First-principles data

Calculations on Nb4VC2N3 (P-6m2) with DFT-PBEsol yield a mean atomic volume of 10.5 Å^3/atom. Calculations on AlB5N6 (Amm2) with PBE+D3 yield a mean atomic volume of 10.1 Å^3/atom. With DFT-PBEsol, we obtain for Fe3Si (P63/mmc) a mean atomic volume of 10.7 Å^3/atom. When Fe3Si (Fm-3m) is measured, the volume is 11.24 Å³/atom (diffraction). With DFT-PBEsol, we obtain for TiTaWCo9 (P3m1) a mean atomic volume of 11.2 Å^3/atom. With PBE+D3(BJ), we obtain for NbW3S7Se (Cm) (uniaxially strained by +1% along [100]) a mean atomic volume of 18.1 Å^3/atom. Calculations on MnFeCo2Ni4 (Pmm2) (uniaxially strained by +1.2% along [001]) with MACE-MPA-0 (machine-learned potential) yield a mean atomic volume of 11.4 Å^3/atom. Calculations on BaAl2ZrO6 (P4/mmm) with DFT-PBEsol yield a mean atomic volume of 10.4 Å^3/atom. Calculations on Al4AsSb3 (Cm) with DFT-PBE yield a mean atomic volume of 28.8 Å^3/atom. Calculations on rhombohedral LaOF with DFT-PBEsol yield a mean atomic volume of 15.5 Å^3/atom. Measurements on LaOF (R-3m) find a volume of 15.96 Å³/atom (diffraction). With CHGNet 0.3.0 (machine-learned potential), we obtain for fluorite-type CoSi2 (Fm-3m) (+2.4% uniaxial strain along [111]) a mean atomic volume of 12.9 Å^3/atom. Experiment gives unstrained CoSi2 (Fm-3m) a volume of 12.87 Å³/atom (diffraction). Calculations on Zr2CN (P4/mmm) (uniaxially strained by +3% along [001]) with DFT-r2SCAN yield a mean atomic volume of 12.8 Å^3/atom. Calculations on GeSi2 (C2/m) with GFN1-xTB (tight binding) yield a mean atomic volume of 22.8 Å^3/atom. With DFT-PBE, we obtain for ordered Hf0.75Zr0.25O2 (P-4m2) (uniaxially strained by +0.5% along [100]) a mean atomic volume of 11.3 Å^3/atom. With PET-OMat-S (machine-learned potential), we obtain for TaNb2N3 (P-6m2) a mean atomic volume of 11.1 Å^3/atom. With PET-OMAD-S (machine-learned potential), we obtain for Ag3Cu3SnSb (Pmm2) a mean atomic volume of 16.4 Å^3/atom. Calculations on Nb3P (I-42m) (at 5 GPa) with DFT-PBEsol yield a mean atomic volume of 15.7 Å^3/atom.